Task: estimate the GGA-PBE result for marcasite-type osmium diantimonide.
Answer: volume per atom 22.1 Å3/atom
In experiments on OsSb2 (Pnnm), the volume is 21.24 Å³/atom (298 K, diffraction).

Task: estimate the revPBE result for L12 Pd3Pb.
Answer: volume per atom 17.7 Å3/atom
Experimentally, Pd3Pb (Pm-3m) has a volume of 16.16 Å³/atom (diffraction).

Q: What does rVV10 give for L12 YPd3?
A: The volume per atom is 18.0 Å3/atom.
In experiments on it, the volume is 16.89 Å³/atom (diffraction).

Q: What does PBE+D3 give for cubic Laves phase YRh2?
A: The volume per atom is 17.3 Å3/atom.
Measurements on YRh2 (Fd-3m) find a volume of 17.29 Å³/atom (diffraction).